intermetallic Mg4AuGa [I422] was studied in r2SCAN, where its volume equals 20.0 Å³/atom.
Within PET-OMat-S (machine-learned potential), cubic pyrochlore Ca2Ta2O7 (pressure: 5 GPa) is found to have a volume of 12.8 Å³/atom. In the lab, Ca2Ta2O7 (Fd-3m) at ambient pressure shows a volume of 12.67 Å³/atom (diffraction).
Within PBEsol, the rubidium yttrium indium chloride RbYIn2Cl6 [R3] is found to have a volume of 33.5 Å³/atom.
Within BEEF-vdW, intermetallic Li4Cu [I4/mmm] is found to have a volume of 16.7 Å³/atom.
intermetallic KRb3Sr4Bi4 [I4mm] (+3.6% (001) biaxial strain) was studied in r2SCAN, where its volume equals 49.4 Å³/atom.
WSnS2Se2 [P-6m2] was studied in HSE06+D3(BJ), where its volume equals 20.1 Å³/atom.
Within r2SCAN+rVV10, Pb2Zn3S2Te3 [R3m] is found to have a volume of 30.2 Å³/atom.
Within r2SCAN, SnSiGe2 [Fmm2] (+1.5% (010) biaxial strain) is found to have a volume of 26.8 Å³/atom.
intermetallic TaNbRu4Pt2 [I4/mmm] was studied in r2SCAN+rVV10, where its volume equals 14.6 Å³/atom.
Within HISS, the lanthanum indium mercury silicide LaIn2HgSi [I4mm] is found to have a volume of 24.5 Å³/atom.
the barium gallium tungsten oxide Ba3Ga2WO9 [P-3m1] was studied in r2SCAN, where its volume equals 12.9 Å³/atom.
gamma-P3N5 (pressure: 16 GPa) was studied in PBEsol, where its volume equals 8.4 Å³/atom. As measured, P3N5 (Imm2) at ambient pressure has a volume of 9.25 Å³/atom (diffraction).
Within HISS, the calcium manganese chromium selenide CaMnCr4Se8 [F-43m] is found to have a volume of 23.0 Å³/atom.
Within PET-OMAD-S (machine-learned potential), LaCuSe2 [C2/m] is found to have a volume of 25.0 Å³/atom. In the lab, LaCuSe2 (P21/c) shows a volume of 23.06 Å³/atom (diffraction).
KFeF6 [R-3m] was studied in r2SCAN+rVV10, where its volume equals 13.3 Å³/atom.
Mg2PbSe2S [C2/m] was studied in revTPSS, where its volume equals 22.3 Å³/atom.
Within OFR2, the titanium selenide Ti2Se3 [R-3c] (+1% (0001) biaxial strain) is found to have a volume of 20.4 Å³/atom.
Within PET-OMat-S (machine-learned potential), the barium nickel oxide BaNi4O8 [R-3m] is found to have a volume of 13.9 Å³/atom.
Within HSE06, the sodium ytterbium chloride Na2YbCl4 [I4/mmm] is found to have a volume of 30.5 Å³/atom.
the zirconium aluminum gallium carbide Zr6AlGa2C3 [C2/m] was studied in PBEsol, where its volume equals 16.6 Å³/atom.
Within r2SCAN, intermetallic CoSn2 [Fm-3m] is found to have a volume of 19.3 Å³/atom. Measurements on CoSn2 (I4/mcm) find a volume of 18.42 Å³/atom (diffraction).
Within GFN1-xTB (tight binding), the lead germanide PbGe9 [R3m] is found to have a volume of 25.9 Å³/atom.
Within r2SCAN+D3(BJ)+SOC, CaZnGa2 [R-3m] is found to have a volume of 20.4 Å³/atom.
intermetallic TaNb2Mo2Rh [I4mm] was studied in r2SCAN, where its volume equals 16.5 Å³/atom.